{"formula": "Sc2Mn2Ga2C", "sg": "C2/m", "xc": "PBEsol", "volume [Å³ per atom]": 14.1}
{"formula": "rhombohedral SbAlO₃", "sg": "R3m", "xc": "Hartree-Fock", "theoretical smallest direct gap [eV]": 11.21}
{"formula": "monoclinic HfZr₂PtTe₈", "sg": "P2/m", "xc": "SCAN+rVV10", "volume [Å³ per atom]": 29.6}
{"formula": "tetragonal ZrFePd₂", "sg": "I4/mmm", "xc": "PBEsol", "density of states within about 0.2 eV of the Fermi level [states/eV per atom]": 0.722, "mean Fermi velocity [10⁵ m/s]": 3.743, "spin polarisation near the Fermi level [%]": -57.54, "shear modulus (Hill average) [GPa]": 71.19, "Young's modulus (Hill average) [GPa]": 188.3, "elastic constant C11 [GPa]": 219.7}
{"formula": "Fe2Pt2PdNi", "sg": "P4mm", "xc": "r2SCAN", "magnetic moment [μB per atom]": 1.35}
{"formula": "tetragonal PtPd₂Au", "sg": "P4/mmm", "case": "under biaxial strain of +3% in the (001) plane", "xc": "HSE06", "volume [Å³ per atom]": 15.7}
{"formula": "rhombohedral KHCl₂", "sg": "R3̄m", "xc": "PBEsol", "static dielectric constant": 6.8}
{"formula": "tetragonal Ba₂IrRhSb₂F₂", "sg": "P4̄m2", "xc": "r2SCAN", "formation energy [eV per atom]": -2.03}
{"formula": "Lu2AsSb", "sg": "R-3m", "case": "on the lattice of Y2AsSb", "xc": "r2SCAN", "density of states within about 0.2 eV of the Fermi level [states/eV per atom]": 0.104}
{"formula": "orthorhombic ScLiHfSe₄", "sg": "Imma", "xc": "PBEsol", "formation energy [eV per atom]": -1.46}
{"formula": "tetragonal Cr₂Ru₃Sn", "sg": "P4/mmm", "xc": "BEEF-vdW", "magnetic moment [μB per atom]": 0.57}
{"formula": "rhombohedral RaPtCl₆", "sg": "R3̄m", "case": "under biaxial strain of +1.5% in the (0001) plane", "xc": "SG4", "onset of strong absorption (10 per μm) [eV]": 2.414, "reflectance at 589 nm [%]": 21.07, "refractive index at 589 nm": 2.689, "extinction coefficient at 589 nm": 0.129, "refractive index at 193 nm": 1.784, "extinction coefficient at 193 nm": 0.319}
{"formula": "rhombohedral Pt₄GeTe₅", "sg": "R3̄m", "case": "under biaxial strain of -2.4% in the (112̄0) plane", "xc": "HSE06", "theoretical band gap [eV]": 0.00}
{"formula": "orthorhombic PVO₄", "sg": "Cmcm", "case": "90° magnetic spiral", "xc": "HSE06", "largest spin moment on one atom [μB]": 1.875, "expt.": "PVO4 (Cmcm): ordered moment = 0.8 μB (for V, 2 K, neutron powder diffraction)"}
{"formula": "rhombohedral WAl₅", "sg": "R32", "xc": "HSEsol", "theoretical band gap [eV]": 0.00}
{"formula": "Cu4In3Bi", "sg": "C2/c", "xc": "optB86b-vdW", "density of states within about 0.4 eV of the Fermi level [states/eV per atom]": 0.363}
{"formula": "phenanthrene (C₁₄H₁₀)", "case": "under 3 GPa", "xc": "HSE06+D3(BJ)", "theoretical band gap [eV]": 3.33}
{"formula": "tetragonal Sc₅PdZn₄", "sg": "P4/mmm", "xc": "PET-OMAD-S (machine-learned potential)", "formation energy [eV per atom]": -0.50}
{"formula": "orthorhombic Hf₃PbO", "sg": "Cmcm", "case": "under biaxial strain of -1% in the (010) plane", "xc": "r2SCAN", "density of states within about 0.2 eV of the Fermi level [states/eV per atom]": 0.500, "mean in-plane stress, positive in tension [GPa]": -1.974}
{"formula": "fcc Ar", "sg": "Fm3̄m", "xc": "r2SCAN+D3(BJ)", "remark": "doubtful", "hole mass (harmonic mean over directions) [m_e]": 2.756}
{"formula": "triclinic C₆H₁₄N₄O₄S₂", "sg": "P1̄", "xc": "r2SCAN+D3(BJ)-ATM", "formation energy [eV per atom]": -0.44}
{"formula": "tetragonal Ir₅Ni₄", "sg": "I4/mmm", "xc": "SevenNet-l3i5 (machine-learned potential)", "lowest optical phonon at the zone centre (negative if imaginary) [cm⁻¹]": 88.50}
{"formula": "cubic TaPt₃", "sg": "Pm3̄m", "case": "+2% biaxial strain parallel to (110), zero out-of-plane strain", "xc": "SevenNet-0 (machine-learned potential)", "energy relative to the unstrained cell [meV/atom]": 21.48, "mean in-plane stress, positive in tension [GPa]": 10.30}
{"formula": "triclinic HgGa₂O₂Se₂", "sg": "P1", "xc": "PBEsol", "lowest optical phonon at the zone centre (negative if imaginary) [cm⁻¹]": 52.79}
{"formula": "CaLaAuCu", "sg": "F-43m", "xc": "PET-OMAD-S (machine-learned potential)", "formation energy [eV per atom]": -0.46}
{"formula": "CdZnSe2", "sg": "Amm2", "xc": "r2SCAN", "density of states within about 0.2 eV of the Fermi level [states/eV per atom]": 0.077}
{"formula": "trigonal MoVSeTe₃", "sg": "P3m1", "xc": "rVV10", "volume [Å³ per atom]": 25.1}
{"formula": "orthorhombic Cd₄MgBeSe₄Te₂", "sg": "Pmm2", "case": "under 3 GPa", "xc": "DD-r2SCANH", "theoretical band gap [eV]": 2.24}
{"formula": "hexagonal Hf₆SnBi₂", "sg": "P6̄2m", "xc": "AM05", "volume [Å³ per atom]": 22.2}
{"formula": "tetragonal MgZrCuRh", "sg": "P4̄2m", "xc": "LDA", "remark": "doubtful: it includes the strain energy of another functional's geometry", "formation energy [eV per atom]": -0.38}
{"formula": "rhombohedral Zn₂HfGeO₆", "sg": "R3", "xc": "PBEsol", "volume [Å³ per atom]": 10.6}
{"formula": "Mg2La3Sn", "sg": "Cmmm", "xc": "PBEsol+SOC", "density of states within about 0.2 eV of the Fermi level [states/eV per atom]": 1.009}